compound; symmetry; case; functional; result; experiment
GeAsSe; #52; +2.25% (001) biaxial strain; rev-vdW-DF2; mean atomic volume 26.2 Å3/atom; unstrained GeAsSe (Pnna): volume = 24.94 Å³/atom (diffraction)
Cs3K2AgSb2; #166; (10-10) biaxial strain, ε∥ = -3.6%, ε⊥ = 0; HSE06 hybrid DFT; "mean nearest-neighbour (NN) spacing 3.267 angstrom; shortest Cs–neighbor distance in the first coordination shell 3.651 angstrom; d_max from Cs to its first coordination shell 4.401 angstrom"; -
Ga4PAsSb2; #8; -; PET-OMat-S (machine-learned potential); mean atomic volume 26.1 Å3/atom; -
Bi2ScS4I; #12; -; r2SCAN meta-GGA; E_f -1.01 eV per atom; -